Simulation summary

## LiPbNO in R3m
SevenNet-l3i5 (machine-learned potential) results
frequency of the lowest Γ-point optical mode (negative values denote imaginary frequencies): 96.12 cm-1

## W<sub>4</sub>Rh in R-3m
HSE results
D(E) averaged from about 0.2 eV below to about 0.2 eV above E<sub>F</sub>: 0.937 states/eV per atom

## Ca<sub>6</sub>GeO<sub>8</sub> in Fm-3m
AM05 results
remark: doubtful: it includes the strain energy of another functional's geometry
E<sub>f</sub>: -2.7 eV per atom

## monoclinic Cu<sub>2</sub>SiS<sub>3</sub>, shear strain of +3.6% between the [010] and [100] directions
HSE results
theoretical lowest direct bandgap: 2.505 eV
strain energy E<sub>s</sub>: 2.767 meV atom⁻¹
shear stress τ: 1.381 GPa
expt.: unstrained Cu2SiS3 (Cc): band gap = 2.56 eV (powder)

## V<sub>2</sub>MoCr in Fm-3m
PBEsol+SOC results
theoretical bandgap: 0.0 eV

## Mg<sub>3</sub>InSc<sub>4</sub>Ni<sub>2</sub> in Amm2
GGA-PBEsol results
D(E) averaged from about 0.4 eV below to about 0.4 eV above E<sub>F</sub>: 0.639 states/eV per atom
maximum zone-centre vibrational frequency of the computational cell: 271.9 cm-1

## Mg<sub>2</sub>Al<sub>2</sub>Te<sub>4</sub>Se in P-3m1, -1% strain applied along the [1-100] axis
HSE06+D3 results
average volume per atom: 28 A^3/atom

## K<sub>2</sub>NbSbO<sub>6</sub> in Fm-3m
PET-OMAD-S (machine-learned potential) results
frequency of the lowest Γ-point optical mode (negative values denote imaginary frequencies): 137.4 cm-1
average κ<sub>L</sub> at 300 K: 17.06 W m⁻¹ K⁻¹
Tr(κ<sub>L</sub>)/3 at 300 K with zero isotopic mass variance: 17.21 W m⁻¹ K⁻¹

## CrCo<sub>5</sub> in P-62m
r²SCAN results
remark: doubtful; without LO-TO splitting
highest optical phonon frequency at Γ: 288 cm-1

## NbMoRuPt in Pmmm
GGA-PBEsol results
D(E) averaged from about 0.2 eV below to about 0.2 eV above E<sub>F</sub>: 0.741 states/eV per atom
average Fermi velocity: 5.762 10⁵ m/s
G<sub>VRH</sub>: 137.8 GPa
Hill-averaged Young's modulus: 355.4 GPa
orientationally averaged unscreened plasma frequency: 7.241 eV
(ρλ)_avg over directions: 6.356 10⁻¹⁶ Ω m²

## Ta2NbWRu2 in Cmmm, at 15 GPa
GGA-PBEsol results
D(E) averaged from about 0.2 eV below to about 0.2 eV above E<sub>F</sub>: 0.658 states/eV per atom

## ScAlO<sub>3</sub> in P2<sub>1</sub>/m, (100) biaxial strain, ε = +1.5%
r²SCAN results
average volume per atom: 12 A^3/atom
expt.: unstrained ScAlO3 (Pnma): volume = 9.30 Å³/atom (293 K, diffraction)

## Pb<sub>3</sub>Si<sub>5</sub> in I-42m
DFT-LDA results
bulk elastic modulus: 58 GPa

## Si<sub>4</sub>CGe<sub>3</sub> in P-4m2
HSE results
remark: without LO-TO splitting
highest optical phonon frequency at Γ: 590 cm-1

## Cs2LiAgThO4 in Cm
MACE-MPA-0 (machine-learned potential) results
remark: without LO-TO splitting
highest optical phonon frequency at Γ: 552 cm-1

## Sn<sub>3</sub>N<sub>4</sub> in Pnma
r2SCAN+SOC results
effective mass of electrons: 0.11 mₑ

## YAg3P in P4mm, on the lattice of YPt3P
HSE results
theoretical bandgap: 0.0 eV

## Ni<sub>2</sub>CuMg<sub>3</sub> in P-3m1
PET-OMat-S (machine-learned potential) results
remark: without LO-TO splitting
highest optical phonon frequency at Γ: 295 cm-1

## Ta<sub>3</sub>N in P-6m2
HISS results
theoretical bandgap: 0.0 eV

## MgRh<sub>2</sub>In in Fm-3m
DFT-LDA results
D(E) averaged from about 0.2 eV below to about 0.2 eV above E<sub>F</sub>: 0.322 states/eV per atom
average Fermi velocity: 7.057 10⁵ m/s

## cubic Ca2Sn in Fm-3m
GGA-PBEsol results
average volume per atom: 35 A^3/atom

## PtF<sub>3</sub> in R-3c
GGA-PBEsol results
average volume per atom: 14 A^3/atom

## InGa<sub>3</sub>PAs<sub>3</sub> in R3m
r²SCAN results
average volume per atom: 23 A^3/atom

## AuCrO<sub>2</sub> in R-3m
r²SCAN results
remark: not the ground state
maximum local spin moment: 2.603 μ_B